Simulation summary

compound; symmetry; case; theory; remark; result; experiment
HgS; R3m, rhombohedral; -; GGA-PBEsol; without LO-TO splitting; highest Γ-point phonon frequency 274 cm-1; HgS (P3121): highest zone-centre phonon = 342 cm⁻¹ (Raman and infrared spectroscopy)
SnZr3S8; C2/m; -; HSE06+D3(BJ); -; theoretical band-gap energy 0.71 eV; -
Pt2Cd2SSe3; R3m; -; TASK; -; DOS near EF (about ±0.2 eV) 0.305 states/eV per atom; -
TiNb2GaC3; R3m, rhombohedral; -; r2SCAN meta-GGA; -; DOS near EF (about ±0.2 eV) 0.644 states/eV per atom; -
TaTiNb4Si4; P4/m, tetragonal; -0.5% equibiaxial strain in (001); GGA-PBEsol; -; lowest zone-center optical phonon frequency (negative if imaginary) 115.0 cm-1; -
CaPdAl6; P4/mmm; -2.4% biaxial strain in the (001) plane; HISS; -; lowest zone-center optical phonon frequency (negative if imaginary) 111.5 cm-1; -
ZnSiN2; I-42d, tetragonal; -1.2% equibiaxial strain in (001); DD-RSH-CAM; -; theoretical band-gap energy 5.46 eV; -
PtPdSi4; P4/mmm, tetragonal; -; GGA-PBEsol; -; average volume per atom 15.9 A^3/atom; -
Mo2GaC MAX phase; P6_3/mmc, hexagonal; -; r2SCAN meta-GGA; -; "DOS near EF (about ±0.2 eV) 0.537 states/eV per atom; relative energy vs. the R3m polymorph -2.58 meV/atom"; -
Zn3SeTe2; P6_3mc, hexagonal; -; PET-MAD-S 1.6 (machine-learned potential); -; "elastic stiffness coefficient c44 21.64 GPa; polycrystalline Poisson's ratio ν (Hill average) 0.283; longitudinal sound speed in the polycrystalline material 3.918 km/s; speed of sound (shear waves, polycrystal) 2.155 km/s; Debye temperature ΘD from the average sound velocity 239.6 K"; -
PdSb2; Pnnm; +2.4% uniaxial strain along [010], other dimensions held; PET-OMAD-S (machine-learned potential); without LO-TO splitting; highest Γ-point phonon frequency 190 cm-1; -
BaAg2Sn2; I4/mmm, tetragonal; -1.5% equibiaxial strain in (100); HSE06 hybrid DFT; -; lowest zone-center optical phonon frequency (negative if imaginary) 18.42 cm-1; -
ZrNbAs; I4/mmm, tetragonal; -; PET-OMat-S (machine-learned potential); -; "polycrystalline shear modulus in the Voigt-Reuss-Hill approximation 47.78 GPa; Young's modulus (Voigt–Reuss–Hill average) 129.6 GPa; elastic stiffness coefficient c11 171.2 GPa; elastic stiffness coefficient c12 156.4 GPa; elastic stiffness coefficient c13 106.0 GPa; elastic stiffness coefficient c33 275.2 GPa"; -
Co4Ni; Immm; -; r2SCAN meta-GGA; without LO-TO splitting; highest Γ-point phonon frequency 255 cm-1; -
PbSnSSe; R3m, rhombohedral; under 2 GPa pressure; N12; doubtful: the gap is so narrow that the bands may be crossed or inverted; theoretical smallest direct gap 0.125 eV; -
GaAl5P5Sb; P3m1, trigonal; -; PET-OMat-S (machine-learned potential); -; "lowest zone-center optical phonon frequency (negative if imaginary) 45.84 cm-1; κl,avg (300 K) 21.01 W m-1 K-1; κph(300 K) perpendicular to the c axis 26.69 W m-1 K-1; lattice contribution to the c-axis thermal conductivity at room temperature 9.648 W m-1 K-1; orientation-averaged phonon thermal conductivity at room temperature for isotopically pure material 21.20 W m-1 K-1"; -
Ti3Co; Immm; +1.5% shear strain between [100] and [001]; r2SCAN+rVV10; -; theoretical band-gap energy 0.00 eV; unstrained Ti3Co (phase not stated): band gap = 0 eV (a metal, no gap)
MgNiIn; I4mm, tetragonal; -; GGA-PBEsol; without LO-TO splitting; highest Γ-point phonon frequency 292 cm-1; -
Cd2Y; Fd-3m, cubic; -; r2SCAN meta-GGA; -; intrinsic resistivity at 300 K 41.2 uOhm cm; -
Sc2NS; R3m, rhombohedral; -; r2SCAN meta-GGA; -; "phonon-limited in-plane resistivity ρab at room temperature 31.12 uOhm cm; phonon-induced electrical resistivity in the c direction at room temperature 149.4 uOhm cm; electron-phonon coupling constant λ 0.443; conduction-electron mean free path at room temperature 3.992 nm"; -
ZnTi2Mo; P4/mmm, tetragonal; -; vdW-DF3-opt2; -; "DOS near EF (about ±0.2 eV) 0.957 states/eV per atom; average band velocity magnitude at EF 3.222 10⁵ m/s"; -
AgPN2; I-42d, tetragonal; under 4 GPa pressure; r2SCAN meta-GGA; -; average volume per atom 10.8 A^3/atom; -
NbCd2; P6/mmm, hexagonal; -; r2SCAN meta-GGA; -; "ρλ figure of merit for basal-plane transport 39.51 10⁻¹⁶ Ω m²; out-of-plane (c-axis) ρλ product 11.44 10⁻¹⁶ Ω m²"; -
TlBiCl6; P312; -; mTASK; doubtful; me* 1.82 m₀; -
AgGa3P2Se2; P-4m2; -; PET-OMAD-S (machine-learned potential); -; bulk modulus B0 67 GPa; -
LiSiNO; Pmmn; -; SCAN+rVV10; -; me* 0.54 m₀; -
rhombohedral KNbO3; R3m; -1% biaxial strain in the (0001) plane; r2SCAN meta-GGA; -; "a-axis length 5.623 Å; cell parameter along the c axis 7.025 Å; density 4.661 g/cm^3; average nearest-neighbor distance ⟨dNN⟩ 2.067 Å; minimum distance from O to its nearest neighbors 1.893 Å; d_max from O to its first coordination shell 2.122 Å"; unstrained KNbO3 (orthorhombic, Amm2): density = 4.617 g/cm³
ordered Cd0.25Zn0.75Se; R3m, rhombohedral; +2.4% equibiaxial strain in (11-20); GW (G₀W₀@r2SCAN); -; theoretical smallest direct gap 1.718 eV; Cd0.25Zn0.75Se (alloy, F-43m): band gap = 2.46 eV (film, 15 K, photoluminescence)
Cu2HgTiSSe3; Cm, monoclinic; applied [001]–[010] shear of +4.5%; r2SCAN meta-GGA; -; "energy difference ΔE with respect to the unstrained lattice 2.388 meV/atom; shear stress σs 0.757 GPa"; -
Be2Zn2STe3; Pmm2, orthorhombic; -; PET-MAD-S 1.6 (machine-learned potential); -; "polycrystalline shear modulus in the Voigt-Reuss-Hill approximation 34.43 GPa; Young's modulus (Voigt–Reuss–Hill average) 86.03 GPa; polycrystalline Poisson's ratio ν (Hill average) 0.249; longitudinal sound speed in the polycrystalline material 4.520 km/s; speed of sound (shear waves, polycrystal) 2.612 km/s; Debye temperature ΘD from the average sound velocity 302.8 K"; -
Cs2PbBrI3; Immm, orthorhombic; -0.8% equibiaxial strain in (001); DFT-LDA; -; theoretical band-gap energy 1.75 eV; -
MgZrCu4; F-43m, cubic; -; HSE06 hybrid DFT; -; formation enthalpy -0.12 eV/atom; -